{"compound": "Zr4In2BO", "space_group": "P-3m1", "system": "at 4 GPa", "method": "PBEsol", "total DOS at the Fermi energy [states/eV per atom]": 0.446}
{"compound": "Co3 Li4 O8 Ta1", "space_group": "#166", "method": "PBE", "net spin moment [μB/atom]": 0.62}
{"compound": "Ta2NbCo9", "space_group": "P-3m1", "method": "r2SCAN", "density of electronic states g(E) within roughly 0.4 eV on either side of the Fermi level [states/eV per atom]": 0.837}
{"compound": "GdAlO3 (gadolinium aluminate)", "space_group": "#156", "method": "PBEsol", "highest spin moment of any atom [μB]": 6.990, "experiment": "GdAlO3 (Pnma): ordered moment 6.1 μB (for Gd, below 0.83 of the Néel temperature, neutron diffraction)"}
{"compound": "Hf2 Si3 Ti2 V1", "space_group": "#6", "system": "+0.75% biaxial strain in the (010) plane", "method": "PBE", "longest Hf bond length in the first coordination shell [Å]": 2.927, "out-of-plane strain normal to (010) [%]": -0.798}
{"compound": "TiAl (titanium aluminide)", "space_group": "#187", "method": "r2SCAN", "atomic volume [Å³/atom]": 16.5}
{"compound": "SrHF", "space_group": "F-43m", "system": "-0.75% biaxial strain in the (001) plane", "method": "PBE", "atomic volume [Å³/atom]": 16.7}
{"compound": "AlGa3O6", "space_group": "Cm", "system": "-0.75% biaxial strain in the (001) plane", "method": "HSE06@PBE", "calculated minimum direct energy gap [eV]": 4.618, "experiment": "Al0.5Ga1.5O3 (alloy, monoclinic beta, C2/m): band gap 5.15 eV (film, XPS energy loss onset)"}
{"compound": "Y3Sc2Ga3N8", "space_group": "Cm", "method": "PET-OMat-S (machine-learned potential)", "atomic volume [Å³/atom]": 13.0}
{"compound": "Co1 Si4 Ta1 Ti2", "space_group": "#47", "method": "PET-OMat-S (machine-learned potential)", "remark": "without LO-TO splitting", "top zone-centre optical mode [cm^-1]": 428}
{"compound": "MgSn5O6", "space_group": "Pm", "method": "r²SCAN+D3(BJ)", "ΔHf [eV per atom]": -1.51}
{"compound": "Au1 Cl4 In1", "space_group": "#12", "method": "PBE+D3(BJ)", "remark": "doubtful", "hole effective mass (harmonic mean over directions) [m₀]": 3.522}
{"compound": "Ge1 Sb2 Se4", "space_group": "#119", "system": "at 1.5 GPa", "method": "HSE03", "remark": "doubtful: the step to a band edge, which was taken from another method's bands, may not hold here", "calculated band gap [eV]": 0.00}
{"compound": "Nb1 O8 Sc1 Sr4", "space_group": "#12", "method": "PBE", "lattice parameter a [Å]": 13.43, "cell parameter along the b axis [Å]": 4.050, "unit-cell parameter c [Å]": 8.124, "calculated density [g/cm^3]": 4.862, "mean distance to the closest neighbouring atom [Å]": 2.149, "lattice parameter β (conventional cell) [°]": 107.7}
{"compound": "Ge3CO8", "space_group": "Cmmm", "method": "r2SCAN", "remark": "doubtful: it includes the strain energy of another functional's geometry", "ΔHf [eV per atom]": -1.08}
{"compound": "Co3C", "space_group": "Pnma", "system": "-3.6% uniaxial strain along [100]", "method": "PBEsol", "net spin moment [μB/atom]": 0.69}
{"compound": "Rb2Ni3S4", "space_group": "Fmmm", "method": "vdW-DF-cx", "remark": "doubtful", "hole effective mass (harmonic mean over directions) [m₀]": 2.093}
{"compound": "C2 Nb1 Si1", "space_group": "#186", "method": "SevenNet-0 (machine-learned potential)", "remark": "doubtful: it relaxed to a cell whose proportions differ from the given one's by over 8%", "lowest zone-centre optic mode frequency (negative when imaginary) [cm^-1]": 85.87}
{"compound": "La3AlO6", "space_group": "P3m1", "method": "HSE06@PBE", "calculated minimum direct energy gap [eV]": 4.076}
{"compound": "Y2ScInN4", "space_group": "R3m", "method": "PBEsol", "lowest zone-centre optic mode frequency (negative when imaginary) [cm^-1]": 91.70, "average electronic part of the relative permittivity": 10.09, "polarization-averaged long-wavelength refractive index": 3.176}
{"compound": "AgF2", "space_group": "P42/mnm", "method": "PET-MAD-S 1.6 (machine-learned potential)", "remark": "doubtful: it includes the strain energy of another functional's geometry", "ΔHf [eV per atom]": -1.28, "experiment": "AgF2 (Pbca): formation enthalpy -354 kJ/mol (298.15 K)"}
{"compound": "2H-copper gallium oxide", "space_group": "#194", "method": "PBE", "atomic volume [Å³/atom]": 11.4, "experiment": "CuGaO2 (R-3m): volume 11.32 Å³/atom (diffraction)"}
{"compound": "S2 Sn1 Zn1", "space_group": "#187", "method": "MACE-MPA-0 (machine-learned potential)", "remark": "doubtful: it includes the strain energy of another functional's geometry", "ΔHf [eV per atom]": -0.44}
{"compound": "Ga2 La1 O6 Y1", "space_group": "#123", "system": "at 12 GPa", "method": "LDA", "atomic volume [Å³/atom]": 10.5}